Simulation summary

When the (110) surface plane of orthorhombic tridymite (silica) (space group C2221, #20) (slab thickness = 4.4 Å) is calculated with DFT-PBEsol, the electron affinity (EA) is 3.0 eV. In experiments on SiO2 (amorphous), the electron affinity is 0.9 eV (300 K, approximate). We ran r2SCAN+rVV10 on the (111) surface plane of AcH2 (actinium dihydride) (space group Fm-3m, #225) (slab thickness = 6.7 Å) (remark: doubtful) and found that its D(E) averaged from about 0.2 eV below to about 0.2 eV above E_F is 0.550 states/eV per atom. We ran DFT-PBEsol on a neutral Ta interstitial in Ba2TiTaO6 (space group P4/mmm) (30-atom cell) and found that its displacement d_max of the most displaced host atom is 0.416 Å. We ran DFT-PBEsol on the L10 PtFe(110) surface (space group P4/mmm, #123) (slab thickness = 5.7 Å) and found that its nearest-neighbor distance averaged over all atoms is 2.634 Å, its z_max − z_min of the slab's atomic positions is 3.755 Å and its shortest interatomic contact is 2.621 Å. When the (110) surface of zinc-blende CdTe (space group F-43m) (4.6 Å film) is calculated with vdW-DF, the ionization potential (IP) is 5.3 eV. As measured, it has an ionisation energy of 5.8 eV ((110) face). When the Mo6C5(110) surface (space group C2/m, #12) (slab thickness = 4.4 Å) is calculated with DFT (LDA), the workfunction is 4.0 eV. When HfZrNb2O8 (space group P422, #89) is calculated with DFT (LDA), the D(E) averaged from about 0.4 eV below to about 0.4 eV above E_F is 0.562 states/eV per atom. When the rock salt sodium fluoride(001) surface (slab thickness = 11.7 Å) is calculated with DFT-PBE, the theoretical VBM–CBM gap is 5.7 eV. In experiments on bulk NaF (Fm-3m), the band gap is 12.0 eV (298 K, approximate value).